Within r2SCAN+rVV10, LiGeBO4 (I-4) is found to have an average volume per atom of 10 Å³ per atom. Measurements on it find a volume of 9.99 Å³/atom (diffraction). ZrNbP (#189) was studied in DFT (r2SCAN), where its average volume per atom equals 17 Å³ per atom. In experiments on ZrNbP (Pnma), the volume is 17.08 Å³/atom (diffraction). CaCdSn2O6 (#44) was studied in hybrid DFT (HSE06), where its average volume per atom equals 12 Å³ per atom. Sc2Cr3O12 (#198) was studied in DFT (r2SCAN), where its average volume per atom equals 17 Å³ per atom. YAlSi (#187) was studied in DFT (r2SCAN), where its average volume per atom equals 20 Å³ per atom. Experimentally, YAlSi (Cmcm) has a volume of 19.57 Å³/atom (diffraction). Within DFT (r2SCAN), SrHF (P-62m) is found to have an average volume per atom of 14 Å³ per atom. ScNbTe4 (#164) was studied in r2SCAN+rVV10, where its average volume per atom equals 28 Å³ per atom. NaLi2FeF6 (#146) was studied in r2SCAN+U, where its average volume per atom equals 11 Å³ per atom. Within DFT (r2SCAN), Na3H2(OH) (#8) is found to have an average volume per atom of 12 Å³ per atom. Within DFT (r2SCAN), NaZnSb (#62) is found to have an average volume per atom of 23 Å³ per atom. Measurements on NaZnSb (P4/nmm) find a volume of 24.61 Å³/atom (diffraction). ScO(OH) (Cmc21) was studied in HSE06+D3, where its average volume per atom equals 10 Å³ per atom. Within DFT (r2SCAN), LuNi2Si3 (I4/mmm) is found to have an average volume per atom of 15 Å³ per atom.